We ran r²SCAN+D3(BJ) on neutral vanadium on the Te site (next to 1 Ag and 2 V) in SrAgVTe$_3$ (strontium silver vanadium telluride) (P2$_1$/m, #11) (simulation box of 24 atoms) and found that its average DOS within approximately ±0.4 eV of the Fermi level is 0.338 states/eV per atom, its spin polarization around the Fermi energy is 89.50 %, its total spin moment m$_s$ of the cell is 13 μB and its max. atomic spin moment m$_s$ is 2.733 μB. When Sb substituting for Si (site 3 of 3) in Ge3Si3C4 (C2) (1 in 15) is calculated with r²SCAN+SOC, the average DOS within approximately ±0.4 eV of the Fermi level is 0.106 states/eV per atom. When Pb replacing Ga (8-fold site) in La$_2$Pt$_4$PdGa$_3$ intermetallic (C222, #21) (site fraction 1/9) is calculated with PBEsol, the average DOS within approximately ±0.4 eV of the Fermi level is 0.470 states/eV per atom. When Pb replacing Sb in Sc$_2$Ti$_2$BiSb (scandium titanium bismuth antimonide) (I4mm, #107) (site fraction 1/5) is calculated with r²SCAN+SOC, the average DOS within approximately ±0.4 eV of the Fermi level is 1.088 states/eV per atom. When a neutral Al vacancy in Mn$_4$AlSnC$_2$ (manganese aluminum tin carbide) (P-6m2, #187) (simulation box of 32 atoms) is calculated with r²SCAN (remark: not the ground state), the average DOS within approximately ±0.4 eV of the Fermi level is 0.519 states/eV per atom, the spin polarization around the Fermi energy is -31.08 % and the max. atomic spin moment m$_s$ is 2.796 μB. When the neutral C interstitial in Ca$_2$AgGa$_5$ intermetallic (P2$_1$/m, #11) (simulation box of 32 atoms) is calculated with r²SCAN, the average DOS within approximately ±0.4 eV of the Fermi level is 0.288 states/eV per atom. When a neutral vanadium vacancy in VMo$_2$ intermetallic (Cmcm, #63) (simulation box of 36 atoms) is calculated with HSE06, the average DOS within approximately ±0.4 eV of the Fermi level is 0.538 states/eV per atom. When Cs$_2$NaVI$_6$ (cesium sodium vanadium iodide) (P-3m1, #164) is calculated with PBEsol+SOC, the average DOS within approximately ±0.4 eV of the Fermi level is 0.430 states/eV per atom, the max. atomic spin moment m$_s$ is 1.979 μB and the magnitude of the largest atomic orbital magnetic moment is 0.128 μB. When Hf replacing Ta (next to 8 W) in Ta$_4$W$_3$Ir intermetallic (Pmmm, #47) (doped with 12.5% hafnium) is calculated with HSE12s, the average DOS within approximately ±0.4 eV of the Fermi level is 0.451 states/eV per atom. When Zn replacing In (next to 4 In, 4 Mg and 4 Y) in Mg$_2$YIn$_3$ intermetallic (C2/m, #12) (site fraction 1/18) is calculated with HISS, the average DOS within approximately ±0.4 eV of the Fermi level is 0.326 states/eV per atom. When neutral Au on the Ag site in AuAg intermetallic (P-3m1, #164) (simulation box of 36 atoms) is calculated with HSE06 (remark: doubtful), the average DOS within approximately ±0.4 eV of the Fermi level is 0.294 states/eV per atom. When a neutral As vacancy in CaCo2As2 (I4/mmm) (25-atom cell) is calculated with r²SCAN, the average DOS within approximately ±0.4 eV of the Fermi level is 0.538 states/eV per atom, the spin polarization around the Fermi energy is -12.12 %, the total spin moment m$_s$ of the cell is 11.1 μB and the max. atomic spin moment m$_s$ is 1.586 μB. When Ag replacing Ir in L12 TiIr$_3$ (Pm-3m, #221) (site fraction 1/24) is calculated with PBEsol, the average DOS within approximately ±0.4 eV of the Fermi level is 0.695 states/eV per atom. We ran WC on Sc4IrNi2Zn (R-3m) and found that its average DOS within approximately ±0.4 eV of the Fermi level is 0.668 states/eV per atom. When Sb substituting for Sn (next to 4 Ag, 2 Cu and 8 Ni) in Ni8AgCu3Sn4 (P4/mmm) (1 in 8) is calculated with r²SCAN, the average DOS within approximately ±0.4 eV of the Fermi level is 0.531 states/eV per atom. We ran PBEsol on Co replacing Ta in TaMoN (tantalum molybdenum nitride) (P4/nmm, #129) (site fraction 1/8) and found that its average DOS within approximately ±0.4 eV of the Fermi level is 0.391 states/eV per atom, its spin polarization around the Fermi energy is -12.97 %, its total spin moment m$_s$ of the cell is 2.952 μB and its max. atomic spin moment m$_s$ is 2.075 μB. When paramelaconite (Cu$_4$O$_3$) is calculated with r²SCAN+SOC, the average DOS within approximately ±0.4 eV of the Fermi level is 0.190 states/eV per atom, the max. atomic spin moment m$_s$ is 0.585 μB and the magnitude of the largest atomic orbital magnetic moment is 0.023 μB. When it is measured, the ordered moment is 0.46 μB (for Cu, on Cu²⁺, the only magnetic site, by neutron diffraction, on a natural single crystal). We ran PBEsol on Ge replacing In in In$_2$AlN$_2$As (Imm2, #44) (site fraction 1/10) and found that its average DOS within approximately ±0.4 eV of the Fermi level is 0.111 states/eV per atom. When neutral La on the Au site in CaLaAuCu intermetallic (F-43m, #216) (simulation box of 32 atoms) is calculated with HSE06, the average DOS within approximately ±0.4 eV of the Fermi level is 0.609 states/eV per atom. We ran PBEsol on Te replacing As (site 3 of 3) in Al$_5$BN$_3$As$_3$ (P3m1, #156) (site fraction 1/12) and found that its average DOS within approximately ±0.4 eV of the Fermi level is 0.159 states/eV per atom. We ran rVV10 on a neutral Ge vacancy in Ta$_2$Ge (tantalum germanide) (I4/mcm, #140) (simulation box of 24 atoms) and found that its average DOS within approximately ±0.4 eV of the Fermi level is 0.662 states/eV per atom. We ran TPSS on a neutral O interstitial in Zr5In3 (P63/mcm) (32-atom cell) and found that its average DOS within approximately ±0.4 eV of the Fermi level is 0.975 states/eV per atom. When Cd replacing Al in Ta$_4$AlC$_3$ MAX phase (doped with 25% cadmium) is calculated with SCAN, the average DOS within approximately ±0.4 eV of the Fermi level is 0.279 states/eV per atom. We ran vdW-DF-C09 on TlCoF6 (R-3) and found that its average DOS within approximately ±0.4 eV of the Fermi level is 0.550 states/eV per atom, its spin polarization around the Fermi energy is -80.54 % and its max. atomic spin moment m$_s$ is 2.997 μB.